{"compound": "hexagonal HfRhSn intermetallic", "space_group": "No. 190", "method": "DFT (r2SCAN)", "volumetric mass density [g/cm^3]": 11.88, "energy relative to competing phases [meV per atom]": -29, "E_coh [eV per atom]": 5.79, "D(EF) [per eV per atom]": 0.38}
{"compound": "CaCe2Os3Si3", "space_group": "P4/nmm", "method": "DFT (r2SCAN)", "volumetric mass density [g/cm^3]": 8.80, "D(EF) [per eV per atom]": 0.80}
{"compound": "UTaB4", "space_group": "Cmmm", "method": "DFT (PBE)", "magnetic moment [μ_B/atom]": 0.00}
{"compound": "orthorhombic yttrium cobalt boride (YCoB4)", "space_group": "No. 74", "method": "DFT (r2SCAN)", "bulk modulus B0 [GPa]": 208}
{"compound": "tetragonal cesium actinium ruthenium oxide (CsAcRu2O7)", "space_group": "No. 123", "method": "DFT (r2SCAN)", "volumetric mass density [g/cm^3]": 6.77, "energy relative to competing phases [meV per atom]": 32, "E_coh [eV per atom]": 5.20}
{"compound": "Mn2OCl2", "space_group": "I-4m2", "method": "a test of r²SCAN+U+rVV10's magnetic order (no splitting calculated)", "HSE06 mean altermagnetic band splitting [eV]": 0.000}
{"compound": "rhombohedral rubidium platinum oxide (Rb2Pt3O4)", "space_group": "No. 166", "method": "r²SCAN+rVV10", "ΔHf [eV per atom]": -0.81}
{"compound": "rhombohedral CaSi(OH)6", "space_group": "No. 146", "system": "compare: mixture", "method": "DFT (LDA)", "LDA equilibrium volume [A^3/atom]": 7.61, "energy of formation ΔEf (DFT-LDA) [eV per atom]": -1.978}
{"compound": "orthorhombic rubidium lithium beryllium oxide (RbLi3BeO3)", "space_group": "No. 63", "method": "DFT (PBE)", "cell volume per atom [A^3/atom]": 10.8}
{"compound": "monoclinic Ca2P2S6", "space_group": "No. 14", "method": "DFT (r2SCAN)", "computed minimum vertical gap between the valence and conduction bands [eV]": 3.54}
{"compound": "hexagonal sodium zinc arsenide (NaZnAs)", "space_group": "No. 194", "method": "DFT (r2SCAN)", "B [GPa]": 40, "shear modulus [GPa]": 27, "elastic modulus [GPa]": 66}
{"compound": "FeSnO2F2", "space_group": "Pmn21", "system": "start: HSE06", "method": "spin-polarised G₀W₀@HSE06", "separation between the conduction band edge and the lowest unoccupied d level in G₀W₀ starting from HSE06 [eV]": 3.21}
{"compound": "orthorhombic lithium lutetium oxide (LiLuO2)", "space_group": "No. 59", "system": "spin-paired calculation", "method": "DFT (r2SCAN)", "computed minimum vertical gap between the valence and conduction bands [eV]": 4.73}
{"compound": "UTa4N4", "space_group": "I4/m", "method": "DFT (r2SCAN)", "volumetric mass density [g/cm^3]": 14.96, "energy relative to competing phases [meV per atom]": 62, "E_coh [eV per atom]": 7.52, "D(EF) [per eV per atom]": 0.45}
{"compound": "tetragonal KLaFeO3Cl", "space_group": "No. 129", "method": "r²SCAN+U", "ΔHf [eV per atom]": -2.47}
{"compound": "monoclinic CdAl2SeS3", "space_group": "No. 7", "method": "hybrid DFT (HSE06)", "computed minimum vertical gap between the valence and conduction bands [eV]": 3.83}
{"compound": "orthorhombic sodium chromium oxide (Na2CrO3)", "space_group": "No. 36", "method": "r²SCAN+U", "cell volume per atom [A^3/atom]": 13.6}
{"compound": "tetragonal magnesium nickel oxide (Mg4Ni3O8)", "space_group": "No. 139", "method": "r²SCAN+U", "cell volume per atom [A^3/atom]": 9.6}
{"compound": "hexagonal GeSe", "lab value": "GeSe (Pnma): volume 22.57 Å³/atom (diffraction)", "method": "r²SCAN+rVV10", "cell volume per atom [A^3/atom]": 23.7}
{"compound": "tetragonal rubidium manganese palladium chloride (Rb2MnPdCl6)", "space_group": "No. 123", "method": "r²SCAN+U", "ΔHf [eV per atom]": -1.61}
{"compound": "orthorhombic Ba2SiS4", "space_group": "No. 40", "lab value": "Ba2SiS4 (orthorhombic, Pnma): density 3.936 g/cm³ (single crystal, X-ray density)", "method": "r²SCAN+rVV10", "volumetric mass density [g/cm^3]": 3.65, "energy relative to competing phases [meV per atom]": 71, "E_coh [eV per atom]": 4.93}
{"compound": "rhombohedral rubidium bromide (RbBr3)", "space_group": "No. 166", "lab value": "RbBr3 (Pnma): formation enthalpy -100 kcal/mol, or -1.084 eV/atom (298 K)", "method": "r²SCAN+rVV10", "ΔHf [eV per atom]": -1.03}
{"compound": "monoclinic potassium manganese oxide (KMn3O6)", "space_group": "No. 12", "method": "DFT (r2SCAN)", "remark": "the magnetic order is undecided", "max. atomic moment [μ_B]": 3.15, "magnetisation μ0M [T]": 0.00, "energy change from FM to the most stable non-FM ordering [meV per magnetic atom]": -17}
{"compound": "orthorhombic CsSbS2", "space_group": "No. 60", "method": "r²SCAN+rVV10", "computed bandgap energy [eV]": 2.39}